crystal	symmetry	system	observed	theory	remark	result
SC16 AsGa	Pa3̄	+3% [001] uniaxial strain	-	r2SCAN	-	lowest zone-center optical phonon frequency (negative if imaginary) 70.84 cm-1
AlB₂N₃	Imm2	-1% [010] uniaxial strain	-	r2SCAN	-	lowest zone-center optical phonon frequency (negative if imaginary) 365.6 cm-1; mean phonon thermal conductivity κph at a temperature of 300 K 149.2 W/mK; isotopically pure lattice thermal conductivity κ_pure at 300 K, averaged over x, y and z 158.8 W/mK
L12 Pt3Ge	Pm-3m	-	-	vdW-DF-cx	-	density of states within about 0.2 eV of the Fermi energy 0.384 states/eV per atom; mean magnitude of the group velocity on the Fermi surface 3.236 10⁵ m/s
Nb₄Si₄Ta₃Ti	C2/m	-	-	r²SCAN+SOC	-	density of states within about 0.4 eV of the Fermi energy 0.519 states/eV per atom
AgAu₂In	I4/mmm	-	-	PBEsol	-	atomic volume 18 Å³ per atom
IrSi	P4/nmm	-	IrSi (Pnma): volume = 13.99 Å³/atom (diffraction)	HSEsol+SOC	-	atomic volume 13 Å³ per atom
AgGeNO	Pmmn	-	-	LDA	-	density of states within about 0.2 eV of the Fermi energy 0.168 states/eV per atom
BaSrLa2Se6	Cm	-	-	PBEsol	-	ΔEf -1.7 eV per atom
I₂InRb	C2/c	-	-	PET-OMat-S (machine-learned potential)	-	atomic volume 48 Å³ per atom
C₂Hf₂Nb	R3̄m	-	-	RPA@r²SCAN	doubtful: it includes the strain energy of another functional's geometry	ΔEf -0.8 eV per atom
Ir₂VZn	P4/mmm	under biaxial strain of +2% in the (001) plane	-	r2SCAN	-	a 2.882 Å; c 6.670 Å; D_calc 15.01 g/cm3; ⟨dNN⟩ 2.619 Å; shortest Ir–neighbor distance in the first coordination shell 2.605 Å; longest Ir bond length in the first coordination shell 2.882 Å
Al3PSb2	I-4m2	at 3 GPa	-	PBEsol+D3	-	atomic volume 25 Å³ per atom
TiGaSi	Cmcm	-0.8% uniaxial strain along [010]	-	r²SCAN+SOC	-	atomic volume 15 Å³ per atom
ZrTeHBr	R3m	-	-	MACE-MPA-0+D3(BJ) (machine-learned potential)	without LO-TO splitting	highest phonon wavenumber at q = 0 (without LO–TO splitting) 963 cm-1
HfMgSc	I4mm	-	-	PBEsol	without LO-TO splitting	highest phonon wavenumber at q = 0 (without LO–TO splitting) 243 cm-1
AlGa₂In₂Sb₅	R3m	-	-	PET-MAD-S 1.6 (machine-learned potential)	-	atomic volume 31 Å³ per atom
Cu₂GaInSe₂Te₂	Fmm2	-	-	r²SCAN+rVV10	-	theoretical band gap 0.0 eV
Br₃OW	C2/m	+2% [100] uniaxial strain	-	r²SCAN+rVV10	-	density of states within about 0.2 eV of the Fermi energy 0.893 states/eV per atom
ClLi₂NaSe	I4mm	-	-	SCAN+rVV10	-	atomic volume 22 Å³ per atom
cubic double perovskite AlNbO₆Sr₂	-	under biaxial strain of -1% in the (110) plane	-	r2SCAN	without LO-TO splitting	highest phonon wavenumber at q = 0 (without LO–TO splitting) 866 cm-1
IMgRbTe	P3m1	-	-	PBEsol	-	low-frequency dielectric constant 7
BrCl₃CsOV	P1	ε_biax = +2% in the (100) plane, all other strains zero	-	r2SCAN	-	theoretical band gap 1.2 eV
KCs4CuO2Se	P4/mmm	-	-	PBEsol	-	atomic volume 33 Å³ per atom
Pt2PdSn	P4/mmm	-	-	MACE-MPA-0 (machine-learned potential)	-	B0 182 GPa
AlGa₂Pt₂Zn₂	R3̄m	in the MgPt₂Zn₂Ga₂ lattice	-	PBEsol	-	density of states within about 0.2 eV of the Fermi energy 0.329 states/eV per atom
N₅Ti₄	I4/m	-	-	PET-OMat-S (machine-learned potential)	-	lowest zone-center optical phonon frequency (negative if imaginary) 101.1 cm-1
Au₂InSb	P1	-	-	r2SCAN	-	density of states within about 0.4 eV of the Fermi energy 0.373 states/eV per atom
AuPSr₂	R3m	-	-	LDA	-	theoretical Eg (direct) 0.463 eV
PbS₅Sr₄	I4/m	-	-	r2SCAN	doubtful	hole conductivity effective mass (directional harmonic mean) 0.458 mₑ
NiRh₅	P6̄m2	-	-	PBEsol	doubtful	magnetization M 0.1 Bohr magnetons per atom
B₂CaO₆Si	R3̄	ε_biax = +2% in the (112̄0) plane, all other strains zero	-	HSE06	-	theoretical Eg (direct) 7.851 eV
CrF₆Sb	R3̄	in the MoSbF₆ lattice	-	PBEsol0	doubtful: it relaxed to a cell whose proportions differ from the given one's by over 8%	magnetization M 0.4 Bohr magnetons per atom